1. K2Na2SeTe (P4mm): r2SCAN static dielectric constant 8
2. tetragonal LaMnFePb$_2$ (I$\bar{4}$m2, No. 119): HSE03 (remark: not the ground state) volume 25 Å³/atom
3. L12 Fe3Pt (Pm-3m), +2.4% biaxial strain in the (110) plane: MEAM (force field) volume 13 Å³/atom [experiment: unstrained Fe3Pt (Pm-3m): volume = 14.49 Å³/atom (diffraction)]
4. tetragonal BaHgAsH (P4/nmm, No. 129), -1% biaxial strain in the (001) plane: HSE06 (remark: doubtful: it relaxed to a cell whose proportions differ from the given one's by over 8%; without LO-TO splitting) highest zone-center phonon 774 cm-1